Computed values

Task: estimate the MACE-MPA-0 (machine-learned potential) result for tetragonal ordered Ga0.2Al0.8P (I-4m2).
Answer: mean atomic volume 20.7 Å^3/atom

Q: What does LDA give for monoclinic Hf2ZrS4Se2 (Cm)?
A: The mean atomic volume is 21.7 Å^3/atom.

Q: What does PBEsol give for orthorhombic CoAgCu3 (Imm2)?
A: The mean atomic volume is 12.3 Å^3/atom.

Task: estimate the PET-OMAD-S+D3(BJ) (machine-learned potential) result for rhombohedral arsenic(III) selenide (As2Se3) (R-3m).
Answer: mean atomic volume 21.2 Å^3/atom
As measured, As2Se3 (P21/c) has a volume of 25.62 Å³/atom (diffraction).

Q: What does MACE-MPA-0 (machine-learned potential) give for Fe3NiB2 (Fmm2)?
A: The mean atomic volume is 9.0 Å^3/atom.

Q: What does PBE give for alpha-molybdenum digermanide?
A: The mean atomic volume is 16.2 Å^3/atom.
As measured, MoGe2 (Pnma) has a volume of 15.65 Å³/atom (diffraction).

Task: estimate the PBEsol result for orthorhombic Fe3Co (Cmmm).
Answer: mean atomic volume 10.9 Å^3/atom

Task: estimate the SevenNet-0 (machine-learned potential) result for orthorhombic NiAl5 (Cmmm).
Answer: mean atomic volume 15.0 Å^3/atom

Q: What does LDA give for BC8 germanium?
A: The mean atomic volume is 20.4 Å^3/atom.
Experiment gives Ge (Fd-3m) a volume of 22.64 Å³/atom (298 K, diffraction).

Q: What does r²SCAN give for monoclinic Sc3InO6 (Pc)?
A: The mean atomic volume is 11.7 Å^3/atom.

Q: What does PET-OMat-S (machine-learned potential) give for rhombohedral ordered SnSe0.2Te0.8 (R-3m)?
A: The mean atomic volume is 31.8 Å^3/atom.

Q: What does PET-OMat-S+D3(BJ) (machine-learned potential) give for monoclinic MgCaCl4 (P2/m)?
A: The mean atomic volume is 24.8 Å^3/atom.

Q: What does PBEsol give for trigonal Al2InGa3Sb6 (P31m)?
A: The mean atomic volume is 29.7 Å^3/atom.

Q: What does MACE-MPA-0 (machine-learned potential) give for SnGeSeTe (Cm)?
A: The mean atomic volume is 28.6 Å^3/atom.

Q: What does PET-OMat-S (machine-learned potential) give for Al3BN4 (P-43m)?
A: The mean atomic volume is 9.4 Å^3/atom.

Q: What does PBE give for hexagonal InScO3 (P63/mmc)?
A: The mean atomic volume is 13.2 Å^3/atom.

Q: What does PBE give for tetragonal ordered Si0.5Sn0.25Ge0.25 (P4/mmm)?
A: The mean atomic volume is 20.5 Å^3/atom.

Q: What does r²SCAN give for Sc2InN3 (P-3m1)?
A: The mean atomic volume is 11.8 Å^3/atom.

Task: estimate the rev-vdW-DF2 result for monoclinic palladium(II) selenite (PdSeO3) (P21/m).
Answer: mean atomic volume 15.1 Å^3/atom
Experiment gives it a volume of 15.14 Å³/atom (193 K, diffraction).

Q: What does PBEsol give for monoclinic Hf3Zr2TiN6 (P2/m)?
A: The mean atomic volume is 11.2 Å^3/atom.

Task: estimate the rev-vdW-DF2 result for monoclinic ordered SnSe0.5Te0.5 (P21/m).
Answer: mean atomic volume 29.8 Å^3/atom

Task: estimate the r2SCAN+rVV10 result for In3PAsSb (Imm2).
Answer: mean atomic volume 29.3 Å^3/atom

Task: estimate the SevenNet-l3i5 (machine-learned potential) result for rutile VO2 (P42/mnm) (remark: doubtful: it relaxed to a cell whose proportions differ from the given one's by over 8%).
Answer: mean atomic volume 10.3 Å^3/atom
As measured, it has a volume of 9.77 Å³/atom (diffraction).

Q: What does rVV10 give for CdI2-type ferrous iodide?
A: The mean atomic volume is 31.7 Å^3/atom.